crystal & space group & system & measured & method & remark & result \\
\hline
monoclinic Gd2Mo3O12 & - & - & - & r²SCAN & - & calculated band gap Eg 3.63 eV \\
HfAlB4 & P6/mmm, #191 & - & - & r²SCAN & - & calculated band gap Eg 0.00 eV \\
Ba2AuP & Fm-3m, #225 & temperature: 300 & - & Boltzmann equation in r2SCAN & - & κl,avg (300 K, phonon BTE, r2SCAN) 1.17 W/m·K; smallest principal value of the lattice thermal conductivity tensor at 300 K from the Boltzmann transport equation with r²SCAN 1.17 W/m·K; r2SCAN Boltzmann-transport lattice thermal conductivity anisotropy (highest/lowest direction) at 300 K 1.00; average phonon linewidth-to-frequency ratio at 300 K from the Boltzmann transport equation with r2SCAN 4.25 %; wave-like tunneling fraction of the lattice thermal conductivity at 300 K from the Boltzmann transport equation with r2SCAN 9.11 % \\
Li8Ta3W2Sb5O30 & P1 & - & - & r²SCAN & - & crystallographic density Dx 6.64 g/cm^3; energy above the lowest-energy combination of other phases 31 meV per atom; cohesive energy per atom 5.38 eV atom⁻¹ \\
MnPdPt2O6 & Cmmm, #65 & temperature: 300 & - & Boltzmann equation in r2SCAN+U & without scattering by spins & κl,avg at T = 300 K from r²SCAN+U 28.7 W/m·K; lattice thermal conductivity along the least conductive direction at 300 K (BTE, r2SCAN+U) 19.67 W/m·K; κ_lat anisotropy ratio (max/min) at 300 K from BTE calculations using r2SCAN with a Hubbard U correction 2.00 \\
GeI2 & P63/mmc & temperature: 600, bands: hse06, carriers: electrons, doping: 19 & - & AMSET without the carriers' screening of phonons (r2SCAN's bands fitted to HSE06's, with spin-orbit coupling) & - & thermoelectric power from AMSET for 10¹⁹ electrons/cm³ at 600 K -369 μV/K; maximum n-type power factor at 600 K (AMSET) 4.4 μW/(cm K²); maximum n-type power factor along the best axis at 600 K (AMSET) 5.8 μW/(cm K²); best-to-worst-axis S²σ ratio at 600 K from AMSET, at the electron concentration that maximizes the best-axis S²σ 3.5; peak n-type ZT at 600 K with an assumed lattice thermal conductivity 0.22 \\
Th3Sb4 & I-43d, #220 & temperature: 300 & thermal conductivity = 7.48 W/(m K) & Boltzmann equation in r2SCAN & - & κl,avg (300 K, phonon BTE, r2SCAN) 2.78 W/m·K; smallest principal value of the lattice thermal conductivity tensor at 300 K from the Boltzmann transport equation with r²SCAN 2.78 W/m·K; r2SCAN Boltzmann-transport lattice thermal conductivity anisotropy (highest/lowest direction) at 300 K 1.00; average phonon linewidth-to-frequency ratio at 300 K from the Boltzmann transport equation with r2SCAN 0.68 %; wave-like tunneling fraction of the lattice thermal conductivity at 300 K from the Boltzmann transport equation with r2SCAN 6.91 % \\
Sc4Tc3Ni & Im-3m, #229 & - & - & anisotropic Eliashberg theory in PBEsol & - & Tc (aniso. Eliashberg) 10.1 K \\
CuAuSiTe3 & P2_1, #4 & temperature: 600, bands: hse06, carriers: electrons, doping: 19 & - & AMSET without the carriers' screening of phonons (r2SCAN's bands fitted to HSE06's, with spin-orbit coupling) & - & ratio of POP to total scattering rate for electrons in the pristine crystal at T = 600 K 68 %; Fröhlich scattering rate for electrons in the pristine material at 600 K 36.6 per ps; thermoelectric power from AMSET for 10¹⁹ electrons/cm³ at 600 K -344 μV/K \\
ordered W0.5Mo0.5S2 & P-3m1, #164 & - & W0.5Mo0.5S2 (alloy, 2H, P63/mmc): smallest direct gap = 1.94 eV (80 K, reflectance spectroscopy) & HSE06 & - & calculated smallest direct gap 1.86 eV \\
ZnCo2O4 & Fd-3m & temperature: 300 & - & HSE06 & - & lattice contribution to the thermal conductivity at 300 K, maximum over all directions (Boltzmann transport, HSE06) 65.35 W/m·K; HSE06-BTE average κ_lat at 300 K with no isotope scattering 68.36 W/m·K; fraction of the scattering of heat-carrying phonons arising from four-phonon (4ph) processes in an HSE06 Boltzmann transport calculation at 300 K 3.6 %; phonon MFP at 50% of cumulative κL at 300 K from the HSE06 Boltzmann transport equation 233.9 nm; lattice thermal conductivity along the a axis at 300 K from the Boltzmann transport equation with HSE06 65.35 W/m·K; bb component of the lattice thermal conductivity tensor at 300 K (BTE with HSE06 force constants) 65.35 W/m·K \\
Ti4C3S & P63/mmc & - & - & r²SCAN & - & electrical resistivity due to phonon scattering at 300 K in the direction of highest conductivity (r²SCAN plus any spin-orbit coupling correction) 29.10 μΩ-cm \\
Ba3Tb4O9 & R32 & - & - & r²SCAN & 4f moments left out & net magnetic moment μ 0.00 μ_B/atom \\
MgSb2S4 & Pnma & - & - & r2SCAN+rVV10 & - & G-modulus 23 GPa; modulus of elasticity 57 GPa \\
CaGa2Si2As2 & R-3m & - & - & r2SCAN+rVV10 & - & formation energy per atom -0.54 eV atom⁻¹ \\
CsKSn2O3 & R-3m & - & - & r2SCAN+rVV10 & - & formation energy per atom -1.59 eV atom⁻¹ \\
LiAlSi2C3 & Cmc21 & - & - & r²SCAN & - & formation energy per atom -0.15 eV atom⁻¹ \\
LaGdCuTiO6 & P-1, #2 & - & - & r2SCAN+U & - & formation energy per atom -3.10 eV atom⁻¹ \\
Na2Sr2N(01-12) slab & P-3m1, #164 & - & - & r²SCAN & - & electron work function 2.48 eV \\
Li3CdZn2In3As3P3 & Pmm2 & carriers: both & - & HSE06 & - & me* (HSE06, lightest direction) 0.08 mₑ; effective mass m* of electrons along the axis of largest mass from the HSE06 hybrid functional 0.10 mₑ; n-type DOS effective mass md* at the HSE06 level 0.08 mₑ; assured HSE06 electron DOS effective mass 0.08 mₑ; HSE06 Fermi surface complexity factor for electrons 0.9; assured n-type complexity factor calculated with the HSE06 hybrid functional 0.9 \\
zinc-blende BeSe & F-43m & - & band gap = 4.2 eV & G0W0 with the Wannier-Mott model (from r2SCAN) & estimated for the indirect exciton, with the direct one at 5.99 eV, and with the binding by the Wannier-Mott model & calculated optical gap E_opt from G_0W_0 plus the Bethe-Salpeter equation 4.21 eV \\
Zr3Nb3C & Fd-3m, #227 & - & - & r²SCAN & - & formation energy per atom -0.22 eV atom⁻¹ \\
KBaHgSbO6 & I-4m2, #119 & - & - & r2SCAN+rVV10 & - & crystallographic density Dx 6.88 g/cm^3; cohesive energy per atom 3.87 eV atom⁻¹ \\
GeSi8C9 & I-4m2, #119 & - & - & Slack's formula on r2SCAN's elastic constants & - & κL (Slack, 300 K) 83.6 W/m·K \\